Calculated properties

When SnSeS (Imma) is calculated with PBE, the calculated band gap Eg is 0.39 eV. In experiments on SnSeS (alloy, P-3m1), the band gap is 1.59 eV (nanostructure, diffuse reflectance). We ran PBEsol on NbMo2ReS8 (P-6m2) and found that its calculated band gap Eg is 0.00 eV. When a freestanding sheet of GeBi2S2Te2 is calculated with HSE06@PBE (remark: doubtful: the step to a band edge, which was taken from another method's bands, may not hold here), the calculated band gap Eg is 0.33 eV. We ran PBE+D3(BJ) on BiSbSeTe2 (Cm, #8) (remark: doubtful: the gap is so narrow that the bands may be crossed or inverted) and found that its calculated band gap Eg is 0.04 eV.